Simulation summary

Pt4Be3 (P4/mmm) was studied in GGA-PBEsol, where its e-ph-limited resistivity at 300 K, minimised over current direction equals 3.30 μΩ cm, its ρ$_{max}$/ρ$_{min}$ over crystal directions equals 1.00, its resistivity due to phonon scattering at 77 K, calculated with Ziman's formula equals 0.50 μΩ cm, its temperature coefficient of the phonon-limited resistivity at 300 K equals 0.39 % per K, its Drude relaxation time at 300 K equals 25.7 fs and its DFT-PBEsol intraband plasma frequency equals 7.60 eV. Within r2SCAN+rVV10, Zr$_2$CN (R-3m) is found to have a density of 6.91 g cm⁻³, an energy above the convex hull of competing phases of -3 meV/atom, a cohesive energy of the solid of 7.68 eV atom⁻¹ and a DOS at the Fermi level of 0.24 per eV per atom. ReB2-type OsB$_2$ was studied in DFT-LDA, where its TD-DFT optical penetration depth δ$_p$ at λ = 30.4 nm equals 25.4 nm, its TD-DFT optical penetration depth δ$_p$ at λ = 58.4 nm equals 5.5 nm, its R(30.4 nm) from TDDFT equals 1.59 % and its R(58.4 nm) from TDDFT equals 41.2 %. pyrargyrite (Ag3SbS3) (R3c) was studied in r²SCAN, where its electron density-of-states effective mass equals 0.94 mₑ, its minimum directional electron effective mass equals 0.43 mₑ, its heaviest principal electron mass equals 0.46 mₑ, its CB to CB+1 separation ΔE at the CBM k-point equals 0.57 eV, its hole density-of-states effective mass equals 0.55 mₑ and its m$_h$* along the lightest direction equals 0.44 mₑ. Within phonons alone in PBEsol, at 300 K, Mg$_3$CuAl$_3$Si$_2$ (P-62m) is found to have an electron λ$_{mfp}$(300 K) of 10.1 nm. Within HSE, Li2ZrS3 (Immm) is found to have a computed smallest valence-to-conduction band separation at the same k-point of 1.90 eV. SrPbI (P4/nmm) was studied in the learned potential PET-MAD, at its own relaxed structure and not DFT's, where its mean atomic volume of the MLFF-optimized structure equals 35.81 Å^3/atom, its ML-potential energy of formation for structures optimised with the same potential equals -1.202 eV atom⁻¹ and its energy relative to competing phases from a machine-learning potential at its own optimized geometries equals 54 meV/atom. Within r2SCAN+D4, H$_5$IO$_3$ (P2$_1$) is found to have a heat of formation of -0.88 eV atom⁻¹. Within GGA-PBEsol, Zr$_2$Ag (I4/mmm) is found to have a V/N of 20.6 Å^3/atom. Experimentally, it has a volume of 21.08 Å³/atom (diffraction). SrAcO$_2$I (Cmcm) was studied in HSE, where its computed band-gap energy equals 4.36 eV. RbSc(SO$_4$)$_2$ (P-3) was studied in r²SCAN (remark: without LO-TO splitting), where its ω$_{max}$(Γ) equals 1289 cm-1. Zr$_2$Ta$_5$In (P4/mmm) was studied in r²SCAN, where its density equals 12.66 g cm⁻³, its cohesive energy of the solid equals 6.77 eV atom⁻¹ and its DOS at the Fermi level equals 1.11 per eV per atom. Within r²SCAN, calcite-type ScBO3 (R-3c) is found to have a wave-like tunneling fraction of the lattice thermal conductivity at 300 K from the Boltzmann transport equation with r2SCAN of 2 %, a r2SCAN Boltzmann-transport lattice thermal conductivity anisotropy (highest/lowest direction) at 300 K of 1.07, a lowest directional κ$_L$ at 300 K (r2SCAN, phonon BTE) of 17.16 W m⁻¹ K⁻¹, a mean relative phonon linewidth at 300 K (BTE, r2SCAN) of 1.1 %, a lattice thermal conductivity along the most conductive direction at 300 K (BTE, r2SCAN) of 18.33 W m⁻¹ K⁻¹ and a phonon MFP at 50% of cumulative κ$_L$ at 300 K from the Boltzmann transport equation with r2SCAN of 33.0 nm. Within r²SCAN, La$_2$Ir$_2$GeAs (Imm2) is found to have a magnetization M of 0.00 Bohr magnetons per atom. Sc(SCN)S (P2$_1$/m) was studied in DFT-LDA, where its V/N equals 20.6 Å^3/atom. Within r2SCAN, Reuss's bound at 300 K, Cu$_2$Si$_3$P$_5$ (Imm2) is found to have a bulk modulus in the Reuss approximation at T = 300 K from the r2SCAN meta-GGA of 100.7 GPa.